Simulation summary

| Formula | Symmetry | System | Functional | Remark | Result | experiment |
|---|---|---|---|---|---|---|
| AlAs | - | - | PBE | - | V/N 23.5 Å³/atom | volume 22.67 Å³/atom (diffraction) |
| beta-Sn3N4 | P63/m | (0001) surface, 6.9 Å film | LDA | doubtful: the cells may differ in a second way, such as a distortion that only some of them made, so their differences needn't come from the stated change | electron affinity (EA) 5.16 eV | - |
| V2MnK2O7 | P-421m | Ti_V, 1 out of 4 | PBEsol | - | lattice parameter a 8.587 angstrom; lattice constant c 5.499 angstrom; mean distance between the dopant and its 4 nearest neighbours 1.822 angstrom; ΔV/V (per-atom volumes) 0.881 % | - |
| Cd5SSe2Te2 | R3m | (11-20) face, 4.5 Å thick film | PBEsol | - | ionization potential (IP) 5.72 eV | - |
| MoNb | I41/amd | (110) face, 6.7 Å thick film | optB88-vdW | doubtful: the k-mesh, or the interpolation on it, may be too coarse | DOS near E_F (about ±0.2 eV) 1.167 states/eV per atom | - |
| PdCu3Ni2Co2 | Pmm2 | - | PBE | - | crystal density 9.289 g/cm³; mean nearest-neighbor separation 2.496 angstrom; lattice parameter a 2.579 angstrom; lattice parameter b 3.559 angstrom; lattice constant c 10.37 angstrom; mean bond length at the Cu site for 12-fold coordination 2.560 angstrom | - |
| MgZnSe2 | R3m | - | PBE | - | reciprocal of the direction-averaged inverse hole effective mass 0.322 m_e; Voigt–Reuss–Hill shear modulus 20.16 GPa; E_VRH 53.29 GPa; elastic stiffness coefficient c11 81.88 GPa; elastic stiffness coefficient c12 35.53 GPa | - |
| monoclinic ZrO2 | P21/c | (010) face, 10.5 Å thick film | PBE | - | ionization potential (IP) 3.64 eV | - |
| Sn2Co | I4/mcm | - | PET-OMat-S (machine-learned potential) | - | V/N 18.6 Å³/atom | volume 18.42 Å³/atom (diffraction) |
| ZnSe | - | (110) face, 8.1 Å thick film | PBE | - | electron affinity (EA) 3.88 eV | electron affinity 4.12 eV ((110) face, photoemission ionisation energy minus band gap) |
| Zn2Li2AsP | P-4m2 | - | PBE | - | mixing energy relative to LiZnP and LiZnAs in the F-43m structure 5.453 meV per atom | - |
| In3Sb3SeTe5S3 | Cm | - | PBE | doubtful: the gap is so narrow that the bands may be crossed or inverted | calculated E_gap 0.07 eV | - |
| geikielite (MgTiO3) | R-3 | Nb substituting for Ti, 25% Nb | PBEsol | - | M_tot per cell 0.999 μB; largest local magnetic moment (spin contribution) 0.391 μB | - |
| Al2NiRu | - | slab model of the (110) surface, film thickness ~10 Å | r2SCAN | - | E_vac − E_F 4.85 eV | - |
| Al2GaAs3 | Imm2 | (010) face, 6.0 Å thick film | PBE | - | calculated E_g^dir 0.708 eV | - |
| AlN | - | (10-10) face, 5.4 Å thick film | PBEsol+D3(BJ) | doubtful: it includes the strain energy of another functional's geometry | surface energy σ 2.62 J m⁻² | - |
| FeSe | - | slab model of the (10-10) surface, film thickness ~10 Å | PBEsol | - | lattice parameter a 3.733 angstrom; lattice parameter b 4.908 angstrom; mean nearest-neighbor separation 2.444 angstrom; geometric thickness (center to center of the outermost atoms) 8.620 angstrom | - |
| YSc2Al2N5 | C2/m | - | LDA | - | calculated E_gap 0.52 eV | - |
| β-Si3N4 | P63/m | In_Si, 1 out of 12 | PBE | doubtful: the moment doesn't fit the electron count, so bands are partly filled on this k-mesh | M_tot per cell 0.671 μB; largest local magnetic moment (spin contribution) 0.126 μB | - |
| GaInTe5 | I-4 | - | HSE06@PBE | - | calculated E_gap 1.40 eV | - |
| SnGe5N8 | Pm | V_Ge⁰ (site 1 of 5), 28-atom cell, chemical potentials of the pure elements | PBEsol | - | formation enthalpy 9.15 eV | - |
| Hf2CO | R-3m | V_Hf⁰, 28-atom cell, chemical potentials of the pure elements | r2SCAN | - | formation enthalpy 1.81 eV | - |
| Be2MgAs2 | P-3m1 | (11-20) face, 7.5 Å thick film | PBEsol | - | calculated E_g^dir 1.062 eV | - |
| B2 RuAl | Pm-3m | neutral N interstitial, 32-atom cell, Ru-rich | PBE | - | formation enthalpy 0.72 eV | - |